Within DFT-PBEsol, VTi3Si4 (Pmmm, No. 47) is found to have a volume per atom of 13.8 Å³/atom.
Within DFT (LDA), PbSiC2 (Pmm2, No. 25) is found to have a volume per atom of 14.8 Å³/atom.
A 2D form of SnGaSbTe4 was studied in hybrid DFT (HSE06) (remark: doubtful), where its electron affinity equals 4.41 eV.
A 2D form of GeGa2Te4 was studied in DFT-PBEsol, where its average nearest-neighbour interatomic distance equals 2.775 angstrom, its thickness between the outermost atoms equals 10.03 angstrom, its unit-cell edge length a equals 4.017 angstrom and its average distance from the Ga site to its 6 nearest neighbors equals 2.857 angstrom.
CuAu-type Ga0.5In0.5As (-0.5% (001) biaxial strain) was studied in DFT (LDA), where its wavenumber of the lowest-lying optical phonon at the Brillouin zone centre (negative if imaginary) equals 55.43 1/cm.
Ga2Ge2O7 (Fd-3m) was studied in MACE-MPA-0 (machine-learned potential), where its volume per atom equals 9.9 Å³/atom.
Within WC, HfTa3 (Cmmm, No. 65) (+3% axial strain along [001] at fixed cross-section) is found to have a mean density of states in a window of roughly ±0.2 eV centred on E_F of 1.522 states/eV per atom.
TiMoN2 (P-3m1) was studied in DFT-PBEsol (remark: without LO-TO splitting), where its highest Γ-point phonon frequency equals 623 1/cm.
Within DFT-PBEsol, GeZrO3 (Amm2, No. 38) (remark: without LO-TO splitting) is found to have a highest Γ-point phonon frequency of 621 1/cm.
BaLa2Zr (P-6m2, No. 187) was studied in DFT-PBE (remark: doubtful), where its mean magnitude of the group velocity on the Fermi surface equals 2.413 10⁵ m/s.
Within DFT-PBE, Be2YN2Cl (P-6m2, No. 187) (keeping the Be2ScN2Cl lattice) (remark: doubtful) is found to have a hole conductivity effective mass (directional harmonic mean) of 1.009 m_e.
Within DFT-PBEsol, FeSi-type MnSi is found to have a mean density of states in a window of roughly ±0.2 eV centred on E_F of 0.660 states/eV per atom, a DOS spin polarization near E_F of -47.25 % and a maximum local spin moment of 1.021 μB. Experiment gives it an ordered moment of 0.4 μB (for Mn, roughly, in the limit of 0 K).
Within PET-OMat-S (machine-learned potential), ordered Si0.5Ge0.5 (Pmma, No. 51) is found to have a volume per atom of 21.9 Å³/atom.
TaNb (Cmmm) was studied in DFT (r2SCAN), where its mean density of states in a window of roughly ±0.2 eV centred on E_F equals 1.341 states/eV per atom, its mean magnitude of the group velocity on the Fermi surface equals 5.547 10⁵ m/s, its Hill shear modulus equals 48.94 GPa, its Hill-averaged Young's modulus equals 135.1 GPa, its VRH Poisson's ratio equals 0.380 and its longitudinal sound speed in the polycrystalline material equals 4.486 km s⁻¹.
Within DFT-PBE, rock-salt BaS (Fm-3m) is found to have a volume per atom of 33.4 Å³/atom. Experiment gives it a volume of 32.58 Å³/atom (diffraction).
ordered Hf0.5Zr0.5O2 (Pmmn, No. 59) (+2.4% (001) biaxial strain) was studied in MACE-MPA-0 (machine-learned potential), where its strain energy E_s equals 21.45 meV atom⁻¹ and its mean biaxial stress (tension positive) equals 12.03 GPa.
Mg2ZrGeO6 (R3) was studied in SevenNet-0 (machine-learned potential), where its single-crystal elastic constant C44 equals 63.22 GPa, its VRH Poisson's ratio equals 0.284, its longitudinal sound speed in the polycrystalline material equals 7.058 km s⁻¹, its v_t (polycrystal) equals 3.876 km s⁻¹ and its Debye temperature Θ_D from the average sound velocity equals 578.2 K.
CaCdAsI (P-6m2, No. 187) was studied in MACE-MPA-0 (machine-learned potential) (remark: without LO-TO splitting), where its highest Γ-point phonon frequency equals 204 1/cm.
GaS (P63mc) (on the lattice of GaSe) was studied in r²SCAN+rVV10, where its theoretical direct band gap equals 1.389 eV. As measured, unstrained GaS (P63/mmc) has a smallest direct gap of 2.83 eV (single crystal, 298 K, E0 reflection peak at zone centre, possibly excitonic, same for both polarizations).
Within HSE06@PBE, 1T-SnSe2 (P-3m1) is found to have a theoretical direct band gap of 1.443 eV. Measurements on SnSe2 (P-3m1) find a smallest direct gap of 1.62 eV (CdI2 type, single crystal, 300 K, forbidden direct transitions, optical absorption edge).
NbTi3Si4 (Pmmm, No. 47) was studied in DFT-PBEsol, where its volume per atom equals 14.5 Å³/atom.
Within CHGNet 0.3.0 (machine-learned potential), L21 Co2FeAl (+1% uniaxial strain parallel to [001]) is found to have a volume per atom of 11.6 Å³/atom.
Within PET-MAD-S 1.6 (machine-learned potential), ZrSiC2 (P63mc, No. 186) is found to have a formation enthalpy of -0.11 eV per atom.
Within SevenNet-0 (machine-learned potential), TaTiW2 (F-43m, No. 216) is found to have a longitudinal sound speed in the polycrystalline material of 4.295 km s⁻¹, a v_t (polycrystal) of 1.434 km s⁻¹ and a Debye temperature Θ_D from the average sound velocity of 190.3 K.